| Crystal | Space group | System | Theory | Result | experiment |
|---|---|---|---|---|---|
| Cs2PtF6 | P-3m1 | - | HSE06 | ΔH_f -2.3 eV atom⁻¹ | - |
| Ta2VRe | P4/mmm | - | r²SCAN | average volume per atom 16 Å³/atom | - |
| H2O | Cmc2_1 | - | r²SCAN | ΔH_f -1.0 eV atom⁻¹ | H2O (ice I (hexagonal), P63/mmc): formation enthalpy = -292.72 kJ/mol (273 K) |
| Rb3Mn2As2F13 | C2/m | - | r2SCAN+U | average volume per atom 16 Å³/atom | - |
| cotunnite HfO2 | Pnma | - | HSE06 | calculated energy band gap 5.0 eV | HfO2 (monoclinic, P21/c): band gap = 5.8 eV |
| Gd2Y3P4 | R-3m | - | r²SCAN | ρ 5.18 g/cm^3; signed distance to the hull of all other phases (positive above) 23 meV per atom; cohesion energy 5.39 eV atom⁻¹; Fermi-level density of states 0.35 per eV per atom | - |
| B2 TiFe | - | double counting: fixed, kelvin: 600 | PBEsol+DMFT at 600 K with a fixed double counting | magnetic-ion character at the poorer band edge in DMFT, set to 0 if gapless or if a wide band determines the gap 0.0 % | - |
| MnFe3SiN5 | Cc | - | r²SCAN | average volume per atom 11 Å³/atom | - |
| LiMg2Sn | F-43m | - | r²SCAN | magnetic moment per atom 0.0 μ_B/atom | - |
| AgF | F-43m | - | r²SCAN | ρ 5.50 g/cm^3; cohesion energy 2.88 eV atom⁻¹ | AgF (Fm-3m): cohesive energy = 136 kcal/mol (six-coordinate structure); AgF (rock salt (B1), Fm-3m): density = 7.076 g/cm³ |
| Cr2Al | I4/mmm | - | r²SCAN | bulk modulus K 119 GPa | - |
| AlZrF7 | Imma | - | GGA-PBE | magnetic moment per atom 0.0 μ_B/atom | - |
| Rb3Er(PO4)2 | P-3m1 | - | r²SCAN | average volume per atom 16 Å³/atom | - |
| Rb2NaSbBr6 | Fm-3m | - | HSEsol | calculated smallest valence-to-conduction band separation at the same k-point 3.36 eV; ρ 3.77 g/cm^3 | - |
| LaRh2Ga3 | P6/mmm | - | GGA-PBE | ρ 8.39 g/cm^3; signed distance to the hull of all other phases (positive above) 15 meV per atom; cohesion energy 4.66 eV atom⁻¹; Fermi-level density of states 0.62 per eV per atom | - |
| ThFeNi2Pt2 | Amm2 | - | r²SCAN | maximum atomic magnetic moment μ_max 2.89 μB; saturation magnetic polarisation J_s 0.44 T; modulus of the electron spin polarization P(E_F) 52 %; ferromagnetic stabilization energy relative to the lowest competing magnetic order 10 meV per magnetic atom | - |
| MnP2O7 | P2_1 | - | r2SCAN+rVV10 | ΔH_f -2.3 eV atom⁻¹ | - |
| CsCrP2S7 | C2 | - | GGA-PBE | average volume per atom 28 Å³/atom | volume = 24.93 Å³/atom (290 K, diffraction) |
| NiS2 | Pnnm | - | HSE06+D3 | magnetic moment per atom 0.0 μ_B/atom | - |
| BaPbTi2O6 | P4mm | - | r²SCAN | magnetic moment per atom 0.0 μ_B/atom | - |
| NaCoN | P4/nmm | - | r²SCAN | average volume per atom 15 Å³/atom | - |
| LiAlP2 | P-42_1m | - | r2SCANh | average volume per atom 18 Å³/atom | - |
| LiSrP | Pnma | - | HSE06 | calculated energy band gap 1.9 eV | - |
| SiClF3 | P2_1/c | - | r2SCAN+rVV10 | magnetic moment per atom 0.0 μ_B/atom | - |